Computed values

Formula; Symmetry; System; measured; Theory; Remark; Result
TlInF2; Imma; -; -; r2SCAN+rVV10+SOC; doubtful; orientationally averaged effective hole mass (harmonic average) 0.947 m₀
ordered Sn0.6Ge0.4S2; P-3m1; (0001) in-plane biaxial strain of -2.4%, no out-of-plane cell relaxation; -; DFT-LDA; -; calculated Eg 0.51 eV
ordered CdS0.75Te0.25; P-4m2; -; -; PBEsol+D3; -; volume per atom 26.3 A^3/atom
YNbSi; P4/nmm; -; -; r²SCAN; -; "density of electronic states g(E) within roughly 0.2 eV on either side of the Fermi level 0.989 states/eV per atom; ħω_p (directional average) 3.470 eV; in-plane Drude plasma frequency 3.480 eV; Drude plasma energy ħω_p along the c axis 3.451 eV; bulk resistivity × MFP, directional mean 13.04 10⁻¹⁶ Ω m²; basal-plane ρλ 13.21 10⁻¹⁶ Ω m²"
GaAl2B2N5; R3m; -0.75% biaxial strain in the (0001) plane; -; r2SCANh; -; calculated smallest direct gap 4.929 eV
RbCuSe; P63/mmc; -; -; OFR2; -; electron band mass 0.09 m₀
WPt2Cu; P4/mmm; (100) in-plane biaxial strain of +1.5%, no out-of-plane cell relaxation; -; GGA-PBEsol; -; lowest zone-center optical phonon frequency (negative if imaginary) 94.66 1/cm
PbSnO3; R-3; in the unit cell of CdSnO3; unstrained PbSnO3 (Fd-3m): band gap = 2.8 eV (powder, UV-vis diffuse reflectance); HSEsol+SOC; -; calculated smallest direct gap 3.336 eV
CaMg2P2; P-3m1; -1.2% [0001] uniaxial strain; -; GGA-PBEsol; -; "energy difference ΔE with respect to the unstrained lattice 0.869 meV atom⁻¹; uniaxial tensile stress (negative in compression) -1.053 GPa"
MgVO2; C2/m; -; -; r²SCAN; -; electron band mass 1.21 m₀
Pt2Cu; C2/c; on the lattice of Al2Cu; -; optB86b-vdW; -; density of electronic states g(E) within roughly 0.2 eV on either side of the Fermi level 1.237 states/eV per atom
Sn2SSeTe2; R3m; -; -; rVV10; -; volume per atom 29.0 A^3/atom